{"compound": "LiSbO3", "space_group": "C2/m", "method": "DFT-r2SCAN", "average volume per atom [Å^3/atom]": 11.6, "experiment": "LiSbO3 (Pnna): volume 10.78 Å³/atom (diffraction)"}
{"compound": "Zr2NiSi4SbTe", "space_group": "I4mm, no. 107", "method": "DFT-r2SCAN", "average volume per atom [Å^3/atom]": 18.1}
{"compound": "ordered Ta2Se0.5S0.5", "space_group": "P4mm, no. 99", "method": "r2SCAN+rVV10", "average volume per atom [Å^3/atom]": 17.9}
{"compound": "fergusonite LaNbO4", "space_group": "C2/c, no. 15", "method": "DFT-r2SCAN", "average volume per atom [Å^3/atom]": 14.0, "experiment": "volume 13.85 Å³/atom (diffraction)"}
{"compound": "Ca3Ho3MnBi2", "space_group": "P-62m, no. 189", "method": "DFT-r2SCAN", "average volume per atom [Å^3/atom]": 30.5}
{"compound": "Rh2In3", "space_group": "P-3m1, no. 164", "method": "DFT-PBEsol", "average volume per atom [Å^3/atom]": 18.9}
{"compound": "Bi2Cr5O18", "space_group": "P1, no. 1", "method": "r2SCAN+rVV10", "average volume per atom [Å^3/atom]": 14.9}
{"compound": "ScSbO4", "space_group": "P2/c, no. 13", "method": "r2SCAN+rVV10", "average volume per atom [Å^3/atom]": 11.6}
{"compound": "NiHfF7", "space_group": "P2/c, no. 13", "method": "r2SCAN+rVV10", "average volume per atom [Å^3/atom]": 11.5}
{"compound": "Ni2IrPt", "space_group": "P4/mmm, no. 123", "method": "DFT-r2SCAN", "average volume per atom [Å^3/atom]": 12.8}
{"compound": "Cs4PtTe", "space_group": "Pmn2_1, no. 31", "method": "r2SCAN+rVV10", "average volume per atom [Å^3/atom]": 44.4}
{"compound": "TlScO3", "space_group": "R-3, no. 148", "method": "DFT-HSE06", "average volume per atom [Å^3/atom]": 12.8}
{"compound": "Lu3Pd", "space_group": "Pnma, no. 62", "method": "r2SCAN+rVV10", "average volume per atom [Å^3/atom]": 24.9}
{"compound": "BaSrGeO4", "space_group": "P2_12_12_1, no. 19", "method": "DFT-PBEsol", "average volume per atom [Å^3/atom]": 15.4}
{"compound": "MgNb2O6", "space_group": "P-31m, no. 162", "method": "DFT-r2SCAN", "average volume per atom [Å^3/atom]": 11.6, "experiment": "MgNb2O6 (Pbcn): volume 11.31 Å³/atom (diffraction)"}
{"compound": "MgHg2CdGe2Si2P8", "space_group": "P1, no. 1", "method": "DFT-r2SCAN", "average volume per atom [Å^3/atom]": 21.7}
{"compound": "Zr2Co5GeB2", "space_group": "P4/mbm, no. 127", "method": "DFT-r2SCAN", "average volume per atom [Å^3/atom]": 11.5}
{"compound": "Cu14MgHg6In13BS35", "space_group": "P1", "method": "r2SCANh", "average volume per atom [Å^3/atom]": 21.5}
{"compound": "CuNb2O6", "space_group": "Pbcn, no. 60", "method": "DFT-r2SCAN", "average volume per atom [Å^3/atom]": 11.3, "experiment": "volume 11.26 Å³/atom (diffraction)"}
{"compound": "MgAlB6", "space_group": "Cmce", "method": "DFT-r2SCAN", "average volume per atom [Å^3/atom]": 9.7}
{"compound": "LiVMoO6", "space_group": "C2/m, no. 12", "method": "r2SCAN+rVV10", "average volume per atom [Å^3/atom]": 11.9}
{"compound": "GdSc3S6", "space_group": "P2_1/m, no. 11", "method": "DFT-r2SCAN", "average volume per atom [Å^3/atom]": 20.5}
{"compound": "ordered In0.5Ga0.5Te", "space_group": "Pnma, no. 62", "method": "r2SCAN+rVV10", "average volume per atom [Å^3/atom]": 33.0}
{"compound": "CoNiPt", "space_group": "P2/m", "method": "DFT-r2SCAN", "average volume per atom [Å^3/atom]": 12.5}